Computed values

Within r2SCAN+rVV10, SrCa2BiN (space group P4/mmm) is found to have a convex hull distance ΔE_hull of 20 meV/atom, a cohesive energy Ec of 3.93 eV/atom, a ρ_calc of 5.23 g/cc and a formation energy with SOC of -1.170 eV/atom.
Within DFT (r2SCAN), BaIn2ZrF8 (space group P2/m, monoclinic) is found to have an electron effective mass of 0.71 m_0.
Within DFT (r2SCAN), Ti12GaSn3 (space group Pmmm, orthorhombic) is found to have a formation energy from the elements of -0.33 eV/atom.
Within r2SCAN+rVV10, C6H4Cu2N2S2 (space group Ama2, orthorhombic) is found to have an electron effective mass along c of 0.87 m_0, an electron mass parallel to the a-axis of 2.3 m_0 and an electron effective mass along [010] of 2.7 m_0.
Within r2SCAN+rVV10, GdScBr6 (space group C2, monoclinic) is found to have a spin splitting between the valence band edges of 0.09 eV and a spin splitting between the conduction band edges of 0.05 eV.
goethite (FeO(OH)) (space group Pnma, orthorhombic) was studied in r2SCAN+U, where its mean net atomic charge of Fe from Bader analysis equals 1.94 e, its mean net atomic charge of O from Bader analysis equals -1.28 e and its mean net atomic charge of H from Bader analysis equals 0.62 e.
ordered Hf0.5Ti0.5O2 (space group I41md, tetragonal) was studied in DFT (r2SCAN), where its abs(CQ) for Ti equals 20.5 MHz and its frequency of the uppermost Ti NQR line equals 4.17 MHz.
La2Au3 (space group Cmcm, orthorhombic) was studied in DFT (r2SCAN), where its volume per atom equals 26.0 A^3/atom.
Na3Ba7Pt2 (space group Cmmm, orthorhombic) was studied in DFT (r2SCAN), where its volume-normalized absorption cross section of a small nanosphere in water (400–700 nm) equals 48 μm²/μm³ and its volume-normalized absorption cross section of a small nanosphere in water (700–1350 nm) equals 9.4 μm²/μm³.
Ca2Ru7O18 (space group P-1) was studied in r2SCAN shifted to the HSE06 gap, where its n∞ equals 3.71, its high-frequency dielectric constant ε∞ equals 13.7, its n at 589 nm equals 3.98, its static electronic birefringence equals 0.383, its birefringence value (Δn) at λ = 589 nm equals 1.951 and its direct absorption edge (α = 1 μm⁻¹) equals 1.21 eV.
C6H4AgNO2 (space group P21/c, monoclinic) was studied in r2SCAN+rVV10, where its elastic stiffness constant C11 equals 22.1 GPa, its elastic stiffness constant C12 equals 14.2 GPa, its elastic stiffness constant C13 equals 22.9 GPa, its elastic stiffness constant C22 equals 216 GPa, its elastic stiffness constant C23 equals 13.6 GPa and its elastic stiffness constant C33 equals 26.3 GPa.
Within r2SCAN+rVV10, C23H32O6 (space group P1, triclinic) is found to have an elastic stiffness constant C45 of -1.2 GPa, an elastic stiffness constant C46 of 1.3 GPa and an elastic stiffness constant C56 of -0.5 GPa.
Within GW (G0W0 from r2SCAN), β-Li3TaO4 is found to have a computed bandgap of 7.20 eV. Experiment gives Li3TaO4 (C2/c) a smallest direct gap of 4.85 eV (diffuse reflectance).
C16H17BrO4 (space group P21, monoclinic) was studied in r2SCAN+rVV10, where its effective mass of holes in the b direction equals 15 m_0 and its hole eff. mass (c direction) equals 22 m_0.
Sc20Si12C (space group P2/m, monoclinic) was studied in DFT (r2SCAN), where its ρλ along the worst axis equals 53.7 ×10⁻¹⁶ Ω m².
RbInThBr6 (space group P-31c) was studied in r2SCAN+rVV10 shifted to the HSE06 gap, where its direct absorption edge (α = 1 μm⁻¹) equals 4.41 eV, its computed absorption edge offset above Eg equals 0.01 eV, its direct absorption edge (α = 10 μm⁻¹) equals 4.56 eV, its direct absorption coefficient at 589 nm equals 0.00 per μm and its photovoltaic efficiency limit of a 0.5 μm film from direct optical transitions equals 0.0 %.